Simulation summary

Compound, Symmetry, Case, Theory, Remark, Result, experiment
rhombohedral C1 N3 Ti2 Zr2, R3m, -, PBEsol, -, formation enthalpy -1.7 eV per atom, -
monoclinic Ag1 Au6 Ba2 Zn1, C2/m, -, MACE-MPA-0 (machine-learned potential), doubtful, elastic stiffness constant C44 5.48 GPa; isotropic Poisson ratio (VRH) 0.420; polycrystalline P-wave velocity 2.449 km s⁻¹; isotropic aggregate VS 0.909 km s⁻¹; elastic Debye temperature θD 103.2 K, -
cubic Cr2 Ir1, Fd-3m, "Cu replacing Cr, on 1 of 16 sublattice sites", r2SCAN, -, "near-Fermi-level density of states (DOS, window half-width ≈ 0.4 eV) 0.761 states/eV per atom", -
InGaN2, Pm, "Sc substituting for In (site 2 of 3), 1 in 6", HSE06, -, theoretical largest spacing between adjacent energy levels near the Fermi level 1.664 eV; theoretical gap between the highest occupied and lowest unoccupied levels 1.664 eV, "In0.5Ga0.5N (alloy, wurtzite, P63mc): band gap = 1.75 eV (film, 295 K, optical absorption)"
monoclinic Al1 Cu2 Pt1 (010) surface, C2/m, 5.5 Å slab, r2SCAN, -, "near-Fermi-level density of states (DOS, window half-width ≈ 0.2 eV) 0.442 states/eV per atom", -
trigonal Ba1 Bi2 Zn2 (10-11) surface, P-3m1, 10.8 Å slab, HSE06, -, theoretical minimum direct band gap 0.781 eV, -
tetragonal Cl3 K1 Mn1, P4/mbm, -, PET-OMat-S (machine-learned potential), not the ground state, V/N 25 Å³/atom, -
orthorhombic O2 Sr1 (100) surface, Cmcm, 7.7 Å slab, GW (G0W0 from r2SCAN), doubtful, theoretical bandgap 5.4 eV, -